Simulation summary

Ga5Al2PAs6 (Cm), Zn substituting for Al (site 2 of 2), 1 in 6 / PET-OMat-S (machine-learned potential) / substitution energy 0.82 eV
TlInTe$_5$ (I$\bar{4}$) / SCAN / hole mass (harmonic mean over directions) 0.353 m_e / energy of mixing from In2Te5 and Tl2Te5 in the I4/m structure 0.986 meV/atom
(100) D022 VAl$_3$ surface, film thickness 7.5 Å / DFT-PBEsol / net magnetic moment 0.13 μB per atom
TiTaSi4 (Amm2), neutral Ti vacancy, 30-atom cell / r2SCAN+SOC / density of states within about 0.4 eV of the Fermi level 0.308 states/eV per atom
InSe (Pnnm) / DFT (LDA) / volume 24.9 Å³ per atom
(110) Ga$_2$SbBi surface (I$\bar{4}$2d), film thickness 6.7 Å / DFT-PBE / mean distance to the nearest neighbour 2.711 Å / distance between the film's outermost nuclei 5.085 Å / shortest distance between two atoms 2.684 Å
(110) Mo surface (Im$\bar{3}$m), film thickness 17.9 Å / PBE+rVV10L (remark: doubtful: it includes the strain energy of another functional's geometry) / surface energy 3.27 J/m² [lab value: Mo (bcc, Im-3m): mean surface energy 2.2 J/m²]
(11$\bar{2}$0) InGaP$_2$ surface (R$\bar{3}$m), film thickness 7.6 Å / DFT (LDA) / density of states within about 0.2 eV of the Fermi level 0.310 states/eV per atom
w-boron nitride, zinc-for-boron substitution, sublattice concentration 1/18 / DFT-HSE06 (remark: doubtful) / net spin moment of the cell 0.994 μB
(010) InAlN$_2$ surface (Pna2$_1$), film thickness 16.6 Å / PBE+D3 / ionization potential 5.61 eV
Al$_2$PAs (Cm) / SCAN (remark: doubtful: it includes the strain energy of another functional's geometry) / formation energy -0.68 eV per atom
fluorite-type SrCl$_2$, Ba replacing Sr (BaSr), substitution level 1/8 / DFT-PBE / calculated widest gap near the Fermi level 5.207 eV / calculated gap between filled and empty levels 5.207 eV [lab value: undoped SrCl2 (Fm-3m): band gap 7.5 eV (Cl K and L2)]
Fe$_3$Pt$_2$Ni$_3$ (P$\bar{4}$m2), Ga replacing Fe (GaFe) (next to 4 Fe, 4 Ni and 4 Pt), 8.33% Ga substitution / DFT-PBE / density of states within about 0.4 eV of the Fermi level 0.948 states/eV per atom / spin polarisation near the Fermi level -51.07 % / net spin moment of the cell 41.91 μB / largest spin moment on one atom 2.902 μB
GeZnSnO4 (#74) / DFT-PBEsol / hole mass (harmonic mean over directions) 1.377 m_e
Ga$_4$AlP$_3$As$_2$ (Imm2) / DFT-r2SCAN / calculated widest gap near the Fermi level 1.693 eV / calculated gap between filled and empty levels 1.693 eV
RuIrO$_4$ (Cmmm), Sb replacing Ir (SbIr), substitution level 1/4 / PET-MAD-S 1.6 (machine-learned potential) / substitution energy -1.15 eV